trigonal Sc$_2$GeTe (P3m1), ordered, space group P3m1, 38% unlike pairs by MACE-MPA-0 (machine-learned potential) => cell volume per atom 23.8 Å³/atom
orthorhombic Ga$_2$In$_2$P$_3$As (Cmm2), P1 site ordering by sX-LDA => calculated band gap 1.00 eV
TiO2(B) (C2/m), -1% uniaxial strain along [100] by CHGNet 0.3.0 (machine-learned potential) => cell volume per atom 12.2 Å³/atom; vs experiment: unstrained TiO2 (P42/mnm): volume 10.40 Å³/atom (diffraction)
Ni2Cu2Al3 (I4mm), +2.4% biaxial strain in the (001) plane by PBEsol => cell volume per atom 12.2 Å³/atom
cubic BaSrNiSbO$_6$ (F-43m), -2% biaxial strain parallel to (001) by PET-MAD-S 1.6 (machine-learned potential) => cell volume per atom 12.4 Å³/atom
orthorhombic Hg$_3$MgS$_4$ (Amm2) by PBEsol => cell volume per atom 24.7 Å³/atom
tetragonal Ni$_5$PdIn$_2$ (I4/mmm) by PBEsol => lowest ω$_{opt}$(Γ) (< 0 if imaginary) 56.74 cm^-1
tetragonal NaF$_5$ (I4$_1$/amd), pressurized to 20 GPa by r²SCAN => cell volume per atom 9.8 Å³/atom
phenacite-type Ge$_3$N$_4$, +3% biaxial strain in (11-20), no Poisson relaxation by PBEsol => directional harmonic mean hole mass ⟨1/m$_h$*⟩⁻¹ 1.511 m_e, strain energy 28.62 meV atom⁻¹, mean biaxial stress (tension positive) 11.85 GPa
cristobalite-like GeSe$_2$ (I-42d) by HSE06 => calculated minimum vertical band gap 2.840 eV; vs experiment: GeSe2 (P21/c): band gap 2.5 eV (crystalline)
rhombohedral NiPbCl$_6$ (R-3) by PBEsol => elastic tensor component C$_{33}$ 52.36 GPa, elastic tensor component C$_{44}$ 16.88 GPa, Hill-averaged Poisson ratio 0.330, longitudinal wave speed c$_L$ in a polycrystal 3.195 km/s, polycrystalline shear wave velocity 1.611 km/s, Θ$_D$ (elastic) 188.7 K
triclinic C$_{16}$H$_8$N$_2$ (P-1), pressurized to 2 GPa by TPSS => calculated band gap 1.39 eV
Cd3Zn2S2Te3 (Imm2) by BEEF-vdW => E$_{form}$ -0.53 eV atom⁻¹
monoclinic Mg$_3$P$_2$ (C2/m), -1.6% biaxial strain parallel to (001) by PBEsol => cell volume per atom 19.3 Å³/atom; vs experiment: unstrained Mg3P2 (Pn-3m): volume 20.75 Å³/atom (diffraction)
L12 PtNi$_3$ by LDA => cell volume per atom 11.3 Å³/atom
orthorhombic Cu$_4$Hg$_2$SiGeS$_8$ (Amm2) by r²SCAN => cell volume per atom 19.6 Å³/atom